{"compound": "Ti₅VC₃", "space_group": "P31m", "method": "PET-OMAD-S (machine-learned potential)", "remark": "doubtful: the cell is unstable against strain in DFT", "shear modulus (VRH average) [GPa]": 66.44, "Young's modulus (Voigt–Reuss–Hill average) [GPa]": 172.7, "elastic tensor component C11 [GPa]": 332.5, "elastic tensor component C12 [GPa]": 78.17, "elastic tensor component C13 [GPa]": 53.66, "elastic tensor component C33 [GPa]": 269.6}
{"compound": "ReIr5", "space_group": "Cmmm", "method": "HSE06", "V/N [Å³ per atom]": 14}
{"compound": "Ti2NbRh3", "space_group": "P4/mmm", "method": "vdW-DF3-opt1", "V/N [Å³ per atom]": 15}
{"compound": "In₂Bi₂Se₅", "space_group": "P3̄m1", "system": "-4.5% biaxial strain in the (0001) plane", "method": "SevenNet-0+D3(BJ) (machine-learned potential)", "lowest zone-center optical phonon frequency (negative if imaginary) [1/cm]": 19.82}
{"compound": "ordered NaGaS₀.₅Te₁.₅", "space_group": "P3m1", "method": "rVV10", "calculated density [g/cm³]": 3.876, "mean nearest-neighbour (NN) spacing [Å]": 2.709, "a [Å]": 4.219, "lattice parameter c [Å]": 16.68, "mean Na-site bond distance (CN = 4) [Å]": 2.901}
{"compound": "L21 MnCo₂Sn", "system": "+3% uniaxial strain along [110], other dimensions held", "method": "SevenNet-l3i5 (machine-learned potential)", "lowest zone-center optical phonon frequency (negative if imaginary) [1/cm]": 95.00}
{"compound": "Sc₂ZrPdCu₂Al₃", "space_group": "Amm2", "method": "PET-OMat-S (machine-learned potential)", "V/N [Å³ per atom]": 17}
{"compound": "AgPS3", "space_group": "Immm", "method": "PBEsol", "V/N [Å³ per atom]": 23, "experiment": "AgPS3 (C2/m): volume 21.13 Å³/atom (diffraction)"}
{"compound": "LiAlS₂", "space_group": "I4̄2d", "method": "r²SCAN", "calculated density [g/cm³]": 2.056, "mean nearest-neighbour (NN) spacing [Å]": 2.305, "a [Å]": 5.569, "lattice parameter c [Å]": 10.21, "mean Al-site bond distance (CN = 4) [Å]": 2.260}
{"compound": "chalcostibite CuSbS2", "space_group": "Pnma", "method": "N12-SX", "calculated E_gap [eV]": 1.6, "experiment": "band gap 1.5 eV"}
{"compound": "Ni₂CuAl", "space_group": "I4/mmm", "method": "PET-OMat-S (machine-learned potential)", "remark": "without LO-TO splitting", "highest Γ-point phonon frequency [1/cm]": 324}
{"compound": "ordered Al₀.₅In₀.₅N", "space_group": "P4̄m2", "system": "+1% uniaxial strain along [100]", "method": "r²SCAN", "remark": "without LO-TO splitting", "highest Γ-point phonon frequency [1/cm]": 641}
{"compound": "SrHOI", "space_group": "P6₃mc", "system": "at 3 GPa", "method": "r²SCAN", "V/N [Å³ per atom]": 21}
{"compound": "SrHfNiAs₂", "space_group": "I4̄m2", "method": "HSE06", "remark": "doubtful", "electron effective mass m* [m₀]": 0.78}
{"compound": "ordered Mg₀.₂₅Cd₀.₇₅S", "space_group": "P4̄m2", "method": "PBEsol", "remark": "doubtful: two programs disagree under PBEsol", "lattice thermal conductivity κ_L along c at 300 K [W/m-K]": 6.990}
{"compound": "CdAl₃N", "space_group": "Pm3̄m", "method": "TM", "calculated E_gap [eV]": 0.0}
{"compound": "ordered Mg₀.₂₅Hg₀.₅Zn₀.₂₅Se", "space_group": "R3m", "system": "+1.6% uniaxial strain along [0001]", "method": "PBEsol", "V/N [Å³ per atom]": 27}
{"compound": "CuGeF₆", "space_group": "P1̄", "method": "HISS", "largest single-site spin moment (m_max) [μ_B]": 0.887}
{"compound": "SnPb₂S₂I₂", "space_group": "C2/m", "method": "r²SCAN", "direction-averaged hole mass m_h (harmonic mean) [m₀]": 0.307, "frequency of the highest optical mode at Γ in the computed cell [1/cm]": 226.9, "enthalpy of mixing ΔH_mix from the C2/m end members Pb₃S₂I₂ and Sn₃S₂I₂ [meV per atom]": 9.947}
{"compound": "MgCdSeTe", "space_group": "I212121", "method": "PBEsol", "incompressibility [GPa]": 44}
{"compound": "Zr₃VO", "space_group": "Pm3̄m", "method": "rSCAN", "remark": "doubtful: it includes the strain energy of another functional's geometry", "ΔH_f [eV atom⁻¹]": -1.1}
{"compound": "Mg₂YAg₃", "space_group": "P4/mmm", "system": "on the lattice of Mg2YPd3", "method": "HSE12s", "calculated E_gap [eV]": 0.0}
{"compound": "Mg3ZnO2S2", "space_group": "C2", "method": "HSE06", "frequency of the highest optical mode at Γ in the computed cell [1/cm]": 512.5, "enthalpy of mixing ΔH_mix from the I4̄2d end members Zn₂OS and Mg₂OS [meV per atom]": -2.795}
{"compound": "HfTi₂Zn₃", "space_group": "P3̄m1", "method": "AM05", "N(E) within ~0.2 eV of E_F [states/eV per atom]": 0.399}